Relaxed structures from a DFT study of P on Se's site in Sb2Se3 (Pnma)

They can include metastable forms and reference structures, such as a clean host or a free molecule. Learned potentials proposed many of the starting structures, and made any amorphous part.

A periodic cell (PSb48Se71, charge +1), relaxed in r2SCAN+rVV10:
120
Lattice="0 11.9659 11.609 0 11.9659 -11.609 -12.0115 0 11.609" pbc="T T T"
Se -0.64 10.979 -7.328
Se -0.653 14.964 -7.31
Sb -1.747 8.98 -5.387
Sb -1.786 12.968 -5.406
Sb -6.341 11.015 -3.885
Se -2.532 7.003 -3.572
Se -2.555 10.977 -3.581
Se -2.549 14.961 -3.576
Se -8.549 11.037 -2.322
Sb -0.362 3.003 -1.989
Sb -0.378 6.997 -1.985
Sb -0.407 10.983 -1.991
Sb -0.371 14.96 -2.021
Sb -0.367 18.956 -2.02
Se -5.368 9.04 -1.487
Se -5.375 12.997 -1.517
Se -5.365 16.99 -1.501
Se -1.547 5.007 -0.629
Se -1.572 8.989 -0.622
Sb -7.819 9.062 -0.591
Se -1.561 12.989 -0.632
Se -1.532 16.959 -0.646
Se -1.543 20.95 -0.635
Sb -7.757 13.019 -0.476
Sb -4.237 7.007 0.417
Sb -4.289 10.963 0.437
Sb -4.261 15.032 0.372
Sb -4.228 19.04 0.433
Se -10.469 10.98 0.614
Se -6.707 7.001 1.42
Se -6.668 11.03 1.519
Se -6.635 14.992 1.471
Sb -11.62 12.984 1.977
Se -3.501 13 2.248
Se -3.461 16.951 2.24
Se -3.482 21.005 2.238
Se -3.482 5.065 2.273
Se -3.588 8.998 2.286
Sb -5.738 13 3.545
Se -9.484 8.997 3.556
Se -9.455 12.984 3.578
Se -9.486 16.969 3.556
Sb -5.641 17.062 3.743
Sb -5.676 5.021 3.84
Sb -5.653 20.995 3.8
Sb -5.729 9.05 3.956
Se -0.654 6.994 4.297
Se -0.655 10.993 4.286
Se -0.642 14.985 4.297
Se -0.635 18.956 4.29
Se -4.513 14.986 5.107
Se -4.483 3.054 5.177
Se -4.494 7.044 5.219
Se -4.659 11.103 5.212
Se -4.456 19.008 5.154
Se -4.488 22.982 5.173
Sb -10.287 18.975 5.346
Sb -10.267 6.992 5.351
Sb -10.286 10.971 5.366
Sb -10.28 14.963 5.361
Sb -1.755 4.99 6.242
Sb -1.767 8.991 6.234
Sb -1.745 12.989 6.228
Sb -1.736 16.976 6.219
Se -7.55 1.041 6.415
Se -7.546 5.036 6.433
Se -7.535 17.036 6.402
Se -7.542 20.961 6.413
Se -7.58 9.053 6.475
P -7.787 13.247 6.935
Se -11.376 5.008 7.288
Se -11.376 8.985 7.279
Se -11.434 12.972 7.273
Se -11.389 16.971 7.301
Sb -6.076 15.066 7.429
Sb -6.353 3.028 7.773
Sb -6.366 7.046 7.772
Sb -6.332 18.994 7.75
Sb -6.409 11.118 7.867
Se -2.541 6.996 8.044
Se -2.554 10.995 8.034
Se -2.518 14.979 8.035
Se -8.578 14.36 8.808
Se -8.543 3.04 9.329
Se -8.536 7.018 9.37
Se -8.55 10.878 9.448
Se -8.502 18.986 9.351
Sb -0.386 10.98 9.608
Se -5.337 12.998 10.12
Se -5.345 8.982 10.176
Se -5.294 17.007 10.164
Se -1.536 12.985 10.989
Sb -7.775 5.021 11.11
Sb -7.745 12.908 11.079
Sb -7.722 8.936 11.252
Sb -7.592 17.118 11.324
Sb -4.254 11.049 12.02
Sb -4.237 15.028 12.102
Se -10.464 3.015 12.225
Se -10.487 7 12.239
Se -10.486 10.978 12.226
Se -10.416 14.967 12.17
Se -10.451 18.961 12.205
Se -6.606 6.983 13.129
Se -6.644 11.03 13.096
Se -6.626 15.015 13.145
Sb -11.624 13.009 13.544
Sb -11.613 16.956 13.538
Sb -11.652 5.005 13.599
Sb -11.678 8.999 13.598
Sb -11.641 20.954 13.585
Se -3.472 13.005 13.877
Se -9.498 8.992 15.153
Se -9.483 12.986 15.151
Se -9.471 16.959 15.151
Sb -5.657 13.025 15.409
Sb -10.287 10.997 16.948
Sb -10.275 14.977 16.96
Se -11.395 8.998 18.893
Se -11.382 12.984 18.896

A periodic cell (PSb24Se35, charge +1), relaxed in r2SCAN+rVV10:
60
Lattice="0 0 -11.609 0 -11.9659 0 -12.0115 0 0" pbc="T T T"
Sb -4.208 -8.779 -11.255
Sb -4.25 -0.915 -11.212
Sb -4.234 -4.864 -11.078
Se -10.429 -9.083 -11.019
Se -10.444 -5.107 -10.995
Se -10.475 -1.135 -10.985
Se -6.61 -8.805 -10.23
Se -6.654 -0.915 -10.146
Se -6.634 -4.838 -9.946
Sb -11.596 -11.082 -9.603
Sb -11.622 -7.101 -9.649
Sb -11.652 -3.11 -9.633
Se -3.448 -10.889 -9.397
Se -3.461 -6.893 -9.337
Se -3.483 -2.808 -9.237
Sb -5.725 -10.605 -8.163
Se -9.427 -11.056 -8.07
Se -9.469 -7.079 -8.058
Se -9.471 -3.1 -8.064
Sb -5.802 -2.95 -7.985
Sb -5.675 -6.819 -7.764
Se -0.566 -9.073 -7.288
Se -0.604 -5.077 -7.297
Se -0.569 -1.068 -7.339
Se -4.452 -8.827 -6.545
Se -4.535 -4.833 -6.461
Sb -10.198 -9.057 -6.262
Sb -10.211 -1.119 -6.274
Sb -10.241 -5.093 -6.222
Se -5.042 -0.327 -6.163
Sb -1.689 -7.069 -5.396
Sb -1.708 -3.102 -5.394
P -6.97 -11.283 -5.316
Sb -1.712 -11.048 -5.341
Se -7.467 -7.062 -5.231
Se -7.573 -3.016 -5.136
Se -11.341 -3.068 -4.354
Se -11.35 -11.075 -4.284
Se -11.323 -7.07 -4.334
Sb -6.074 -9.095 -4.049
Sb -6.323 -5.016 -3.963
Se -2.467 -9.044 -3.572
Se -2.479 -5.059 -3.6
Sb -6.404 -1.149 -3.58
Se -2.529 -1.088 -3.58
Se -8.394 -9.007 -2.461
Se -8.513 -4.952 -2.34
Se -8.623 -0.943 -2.195
Sb -0.296 -9.041 -1.984
Sb -0.335 -5.024 -1.975
Sb -0.387 -1.049 -2
Se -5.312 -10.921 -1.508
Se -5.273 -6.812 -1.45
Se -5.36 -3.01 -1.408
Sb -7.778 -6.98 -0.729
Se -1.516 -11.003 -0.638
Se -1.511 -7.021 -0.646
Se -1.554 -3.059 -0.613
Sb -7.724 -10.855 -0.496
Sb -7.764 -2.947 -0.407

A periodic cell (PSb24Se35, charge +1), relaxed in HSE06:
60
Lattice="0 0 -11.609 0 -11.9659 0 -12.0115 0 0" pbc="T T T"
Sb -4.259 -8.954 -11.17
Sb -4.203 -5.023 -11.199
Sb -4.224 -1.052 -11.174
Se -10.46 -8.978 -10.955
Se -10.46 -5.005 -10.974
Se -10.402 -1.015 -11.006
Se -6.633 -4.936 -10.163
Se -6.617 -9.026 -10.083
Se -6.573 -1.024 -10.098
Sb -11.554 -10.999 -9.645
Sb -11.625 -6.987 -9.595
Sb -11.577 -2.984 -9.644
Se -3.454 -3 -9.353
Se -3.47 -10.989 -9.35
Se -3.588 -6.979 -9.327
Sb -5.686 -10.95 -8.052
Se -9.471 -10.969 -7.992
Se -9.517 -6.974 -8.008
Se -9.498 -2.98 -8.015
Sb -5.609 -3.01 -7.834
Sb -5.69 -7.003 -7.667
Se -0.623 -8.955 -7.313
Se -0.622 -4.952 -7.293
Se -0.629 -0.974 -7.285
Se -4.66 -9.04 -6.401
Se -4.486 -5.002 -6.408
Se -4.563 -0.986 -6.436
Sb -10.304 -8.963 -6.231
Sb -10.286 -4.987 -6.239
Sb -10.288 -0.982 -6.234
Sb -1.748 -10.918 -5.406
Sb -1.732 -6.917 -5.393
Sb -1.715 -2.939 -5.382
Se -7.567 -7.078 -5.11
Se -7.544 -3.128 -5.146
P -7.822 -11.29 -4.609
Se -11.425 -10.941 -4.335
Se -11.394 -6.962 -4.342
Se -11.391 -2.975 -4.309
Sb -6.131 -1.147 -4.134
Sb -6.354 -5.108 -3.856
Sb -6.428 -9.171 -3.729
Se -2.526 -8.935 -3.61
Se -2.494 -4.957 -3.596
Se -2.491 -0.951 -3.601
Se -8.587 -0.409 -2.725
Se -8.55 -8.916 -2.166
Se -8.454 -5.035 -2.182
Sb -0.436 -8.925 -2.005
Sb -0.389 -4.94 -2.012
Sb -0.38 -0.936 -2.014
Se -5.348 -10.957 -1.468
Se -5.341 -6.997 -1.393
Se -5.273 -3.034 -1.427
Se -1.528 -10.92 -0.626
Se -1.545 -6.918 -0.627
Se -1.512 -2.935 -0.647
Sb -7.727 -10.925 -0.498
Sb -7.755 -6.987 -0.452
Sb -7.566 -3.173 -0.306

A periodic cell (PSb24Se35, charge -1), relaxed in HSE06:
60
Lattice="0 0 -11.609 0 -11.9659 0 -12.0115 0 0" pbc="T T T"
Sb -4.349 -4.966 -11.312
Sb -4.238 -9.043 -11.059
Sb -4.233 -0.89 -11.065
Se -10.494 -9.01 -10.955
Se -10.492 -5.022 -10.962
Se -10.495 -1.034 -10.957
Se -6.653 -8.962 -10.142
Se -6.627 -4.981 -10.107
Se -6.647 -1.014 -10.148
Sb -11.671 -11.004 -9.619
Sb -11.637 -7.01 -9.603
Sb -11.635 -3.031 -9.602
Se -3.456 -6.993 -9.39
Se -3.461 -2.963 -9.395
Se -3.519 -10.96 -9.337
Se -9.535 -10.989 -8.029
Se -9.518 -6.998 -8.035
Se -9.516 -3.012 -8.035
Sb -5.568 -6.948 -7.847
Sb -5.571 -2.967 -7.849
Sb -5.92 -10.934 -7.338
Se -0.608 -8.979 -7.284
Se -0.617 -4.989 -7.28
Se -0.608 -0.999 -7.286
Se -4.469 -4.953 -6.462
Se -4.471 -8.937 -6.401
Se -4.462 -0.958 -6.426
Sb -10.255 -9.018 -6.228
Sb -10.264 -5.019 -6.237
Sb -10.256 -1.017 -6.229
Sb -1.704 -10.952 -5.39
Sb -1.718 -6.969 -5.382
Sb -1.715 -2.975 -5.377
P -7.509 -10.989 -5.216
Se -7.57 -7.027 -5.19
Se -7.566 -2.995 -5.195
Se -11.349 -10.975 -4.349
Se -11.372 -6.978 -4.345
Se -11.371 -3.004 -4.341
Sb -6.434 -9.051 -3.881
Sb -6.422 -0.961 -3.901
Sb -6.475 -5.01 -3.788
Se -2.461 -8.97 -3.594
Se -2.474 -4.975 -3.598
Se -2.468 -0.98 -3.594
Se -8.526 -0.981 -2.252
Se -8.53 -9.013 -2.236
Se -8.575 -4.99 -2.227
Sb -0.349 -8.938 -2.003
Sb -0.361 -4.958 -1.996
Sb -0.355 -0.977 -2.002
Se -5.367 -10.97 -1.48
Se -5.384 -6.94 -1.494
Se -5.381 -3.033 -1.5
Se -1.507 -10.935 -0.675
Se -1.531 -6.952 -0.674
Se -1.53 -2.958 -0.672
Sb -7.713 -11.001 -0.446
Sb -7.716 -7.052 -0.433
Sb -7.722 -2.971 -0.448

A periodic cell (PSb24Se35, charge +1), relaxed in DD-RSH-CAM:
60
Lattice="0 0 -11.609 0 -11.9659 0 -12.0115 0 0" pbc="T T T"
Sb -4.251 -8.956 -11.178
Sb -4.199 -5.019 -11.207
Sb -4.216 -1.05 -11.18
Se -10.462 -8.973 -10.965
Se -10.463 -5.012 -10.985
Se -10.401 -1.015 -11.013
Se -6.615 -9.013 -10.075
Se -6.631 -4.941 -10.143
Se -6.574 -1.028 -10.09
Sb -11.561 -10.994 -9.652
Sb -11.586 -2.989 -9.651
Sb -11.641 -6.988 -9.594
Se -3.455 -3.003 -9.352
Se -3.465 -10.985 -9.348
Se -3.598 -6.978 -9.328
Sb -5.689 -10.957 -8.057
Se -9.464 -10.971 -7.994
Se -9.512 -6.975 -8.016
Se -9.495 -2.977 -8.021
Sb -5.612 -3.004 -7.826
Sb -5.694 -7.01 -7.647
Se -0.629 -8.957 -7.32
Se -0.626 -4.948 -7.299
Se -0.631 -0.973 -7.297
Se -4.665 -9.054 -6.386
Se -4.482 -5 -6.401
Se -4.564 -0.974 -6.429
Sb -10.3 -8.963 -6.235
Sb -10.279 -4.987 -6.242
Sb -10.284 -0.983 -6.233
Sb -1.756 -10.922 -5.404
Sb -1.736 -6.918 -5.392
Sb -1.72 -2.936 -5.378
Se -7.547 -3.128 -5.157
Se -7.57 -7.077 -5.117
P -7.832 -11.301 -4.614
Se -11.423 -10.936 -4.331
Se -11.388 -6.963 -4.336
Se -11.385 -2.977 -4.304
Sb -6.129 -1.152 -4.129
Sb -6.346 -5.104 -3.864
Sb -6.426 -9.177 -3.735
Se -2.531 -8.935 -3.605
Se -2.497 -4.955 -3.591
Se -2.502 -0.949 -3.591
Se -8.583 -0.419 -2.718
Se -8.555 -8.913 -2.171
Se -8.458 -5.032 -2.191
Sb -0.425 -8.922 -2.002
Sb -0.376 -4.938 -2.012
Sb -0.366 -0.936 -2.016
Se -5.35 -10.961 -1.477
Se -5.344 -6.995 -1.402
Se -5.265 -3.031 -1.436
Se -1.523 -10.921 -0.618
Se -1.541 -6.915 -0.619
Se -1.509 -2.932 -0.641
Sb -7.732 -10.925 -0.487
Sb -7.76 -6.984 -0.446
Sb -7.565 -3.174 -0.309

A periodic cell (PSb24Se35, charge -1), relaxed in DD-RSH-CAM with forces of up to 0.14 eV/Å left:
60
Lattice="0 0 -11.609 0 -11.9659 0 -12.0115 0 0" pbc="T T T"
Sb -4.322 -4.964 -11.283
Sb -4.264 -9.03 -11.086
Sb -4.26 -0.907 -11.086
Se -10.51 -9.021 -10.959
Se -10.491 -5.025 -10.968
Se -10.513 -1.029 -10.96
Se -6.659 -8.963 -10.113
Se -6.627 -4.978 -10.107
Se -6.657 -1.012 -10.119
Sb -11.718 -11.006 -9.618
Sb -11.653 -7.014 -9.605
Sb -11.655 -3.033 -9.605
Se -3.46 -6.984 -9.388
Se -3.466 -2.97 -9.389
Se -3.531 -10.961 -9.325
Se -9.551 -10.99 -8.05
Se -9.514 -6.999 -8.047
Se -9.517 -3.011 -8.047
Sb -5.581 -6.943 -7.835
Sb -5.591 -2.976 -7.839
Sb -5.863 -10.936 -7.452
Se -0.601 -8.976 -7.288
Se -0.612 -4.99 -7.286
Se -0.604 -1.002 -7.291
Se -4.478 -8.936 -6.403
Se -4.467 -4.951 -6.44
Se -4.474 -0.962 -6.421
Sb -10.233 -9.026 -6.236
Sb -10.251 -5.016 -6.245
Sb -10.24 -1.006 -6.236
Sb -1.699 -10.954 -5.379
Sb -1.71 -6.974 -5.365
Sb -1.709 -2.971 -5.36
P -7.537 -10.994 -5.269
Se -7.572 -7.025 -5.193
Se -7.57 -3.009 -5.202
Se -11.334 -10.977 -4.341
Se -11.356 -6.981 -4.33
Se -11.356 -3.001 -4.325
Sb -6.442 -9.081 -3.921
Sb -6.433 -0.941 -3.946
Sb -6.444 -5.014 -3.796
Se -2.445 -8.973 -3.577
Se -2.461 -4.975 -3.578
Se -2.451 -0.977 -3.576
Se -8.536 -0.981 -2.257
Se -8.54 -9.008 -2.238
Se -8.563 -4.991 -2.231
Sb -0.32 -8.935 -1.974
Sb -0.334 -4.953 -1.979
Sb -0.323 -0.969 -1.975
Se -5.379 -10.967 -1.475
Se -5.384 -6.954 -1.489
Se -5.382 -3.017 -1.494
Se -1.505 -10.929 -0.653
Se -1.52 -6.948 -0.654
Se -1.522 -2.952 -0.656
Sb -7.743 -10.996 -0.459
Sb -7.731 -7.035 -0.434
Sb -7.735 -2.975 -0.446
